Simulation summary

When BiSeBr in P63mc (+2.25% biaxial strain in the (0001) plane) is calculated with HSE06+D3, the volume is 33 Å³ per atom.
When monoclinic TaNb3P2N2 in Cm is calculated with PET-OMAD-S (machine-learned potential), the volume is 13 Å³ per atom.
When thortveitite-type Sc2Ge2O7 is calculated with r²SCAN, the volume is 12 Å³ per atom.
Measurements on unstrained SO3 (P21/c) find a volume of 13.78 Å³/atom (diffraction). When monoclinic SO3 in P2_1/c (+2% (010) biaxial strain) is calculated with r2SCAN+rVV10, the volume is 13 Å³ per atom.
We ran GGA-PBEsol on cubic ScHfMo4 in F-43m (under 10 GPa pressure) and found that its volume is 17 Å³ per atom.
We ran GGA-PBEsol on orthorhombic BaZn2AlGe in Imm2 and found that its volume is 21 Å³ per atom.
When monoclinic NaAgBe2Sb2 in C2/m is calculated with GGA-PBEsol, the volume is 20 Å³ per atom.
When monoclinic YAlTe2 in Pm is calculated with PET-MAD-S 1.6 (machine-learned potential), the volume is 27 Å³ per atom.
When tetragonal RbMgAgTe2 in I-4m2 (-1% axial strain in the [001] direction) is calculated with PET-OMat-S (machine-learned potential), the volume is 33 Å³ per atom.
We ran GGA-PBEsol on tetragonal RbKCa2As2 in P4mm and found that its volume is 33 Å³ per atom.
We ran GFN1-xTB (tight binding) on WMoS3Se in P3m1 (+1.2% uniaxial strain along [0001]) (remark: doubtful: it relaxed to a cell whose proportions differ from the given one's by over 8%) and found that its volume is 18 Å³ per atom.
When monoclinic ordered In0.25Al0.75P in Pm is calculated with GGA-PBEsol, the volume is 22 Å³ per atom.